First-principles data

compound & space group & system & functional & remark & result & experiment \\
\hline
monoclinic LaNbO₈TaY & C2, #5 & - & MACE-MPA-0 (machine-learned potential) & - & formation energy -3.34 eV/atom & - \\
B20 nickel monosilicide(001) surface & P2₁3, #198 & 11.3 Å thin film & DFT (PBE) & - & density of states within about 0.2 eV of the Fermi level 0.363 states/eV per atom & - \\
hexagonal NbSe₄W & P6̄m2, #187 & neutral W-on-Nb antisite defect, 24-site supercell & LAK & doubtful & density of states within about 0.4 eV of the Fermi level 0.254 states/eV per atom & - \\
tetragonal CoSi₂TiZr(100) surface & I4̄m2, #119 & 5.6 Å thin film & DFT (PBEsol) & - & mean distance to the nearest neighbour 2.435 Å; distance between the film's outermost nuclei 4.463 Å; shortest distance between two atoms 2.255 Å & - \\
orthorhombic CdMg₂SSe₂ & Cmc2₁, #36 & As on the Se site, doped with 25% arsenic & AM05 & - & net spin moment of the cell 1 μB; largest spin moment on one atom 0.321 μB & - \\
tetragonal ordered Mg₀.₂Hg₀.₈Te(100) surface & I4̄m2, #119 & 9.2 Å thin film & r²SCAN+rVV10 & - & calculated smallest direct gap 1.053 eV & - \\
trigonal PbSSeSn & P3m1, #156 & P on the Se site, 1/9 substitution & rev-vdW-DF2 & - & substitution energy 1.20 eV & - \\
tetragonal NbAs (niobium arsenide) & I4₁md, #109 & - & DFT-LDA & - & lattice constant a 3.422 Å; lattice constant c 11.54 Å; density 8.245 g/cm³; mean distance to the nearest neighbour 2.591 Å; shortest distance between two atoms 2.591 Å & a = 3.449, c = 11.665 Å, density = 7.93 g/cm³ (tetragonal) \\
orthorhombic BiGeScSe₂Te₂ & Pmm2, #25 & - & revTPSS & doubtful: it includes the strain energy of another functional's geometry & energy of mixing from GeSc2Se2Te2 and GeBi2Se2Te2 in the Pmm2 structure 4.067 meV/atom & - \\
cubic Br₆CaCsRbZn & F4̄3m, #216 & - & PBEsol+U & - & mean electron effective mass 0.30 m_e & - \\
hexagonal C₂SiTa(112̄0) surface & P6₃mc, #186 & 6.4 Å thin film & DFT (PBEsol) & - & density of states within about 0.2 eV of the Fermi level 0.265 states/eV per atom & - \\
monoclinic LaO₁₄Ta₂Y₅ & C2/m, #12 & - & MACE-MPA-0 (machine-learned potential) & - & bulk modulus 128 GPa & - \\
HfO2 & Pca21 & (100) surface, 7.8 Å film & HSE06@PBE & - & electron affinity 2.52 eV & HfO2 (phase not stated): electron affinity = 2.7 eV \\
diamond-cubic Ge & Fd-3m & (111) surface, 19.7 Å film, hydrogen-capped & r2SCAN meta-GGA & doubtful: it includes the strain energy of another functional's geometry & surface energy relative to the bulk and H2 molecules 0.315 J/m² & - \\
zinc-blende Si₀.₅Ge₀.₅ & F4̄3m, #216 & - & DFT (PBEsol) & - & shear modulus (Hill average) 57.17 GPa; Young's modulus (Hill average) 138.8 GPa; elastic constant C11 137.8 GPa; elastic constant C12 52.43 GPa; elastic constant C44 69.50 GPa; Poisson's ratio (Hill average) 0.214 & - \\
anatase-type tin dioxide & - & - & DFT (PBEsol) & - & calculated widest gap near the Fermi level 1.536 eV; calculated gap between filled and empty levels 1.536 eV & SnO2 (rutile, P42/mnm): band gap = 3.7 eV \\
monoclinic Ga₂Li₂SSe₃ & Cm, #8 & - & DFT (PBEsol) & - & density 3.946 g/cm³; mean distance to the nearest neighbour 2.361 Å; lattice constant a 13.43 Å; lattice constant b 3.939 Å; lattice constant c 6.814 Å; β of the conventional cell 99.77 ° & - \\
trigonal Al₃Pt₂(101̄0) surface & P3̄m1, #164 & 3.6 Å thin film & DFT (PBEsol) & - & work function 4.63 eV & - \\
In2GaAlO6 & P-6m2 & neutral O vacancy (next to 3 Al), 30-atom cell, from the pure elements & MACE-MPA-0 (machine-learned potential) & - & formation energy 6.14 eV & - \\
tetragonal ordered AlP₀.₅Sb₀.₅ & P4̄m2, #115 & - & DFT (PBE) & - & lattice constant a 4.141 Å; lattice constant c 5.877 Å & - \\
rhombohedral LiNaNbO₆Ta & R3, #146 & neutral Li self-interstitial, 40-atom cell, chemical potentials of the pure elements & DFT (PBE) & - & formation energy -0.41 eV & - \\
orthorhombic AgCl₅Na₄ & Immm, #71 & - & DFT (PBE) & - & lattice constant a 4.021 Å; lattice constant b 5.660 Å; lattice constant c 19.97 Å & - \\
In5GaAl3Sb3As6 & P31m & - & DFT (PBEsol) & - & energy of mixing from Ga2AlSbAs2 and In2AlSbAs2 in the P3m1 structure -4.229 meV/atom & - \\
In2GaP3 & I-4m2 & (100) surface, 4.0 Å film & PBEsol+D3(BJ) & - & calculated smallest direct gap 1.584 eV & - \\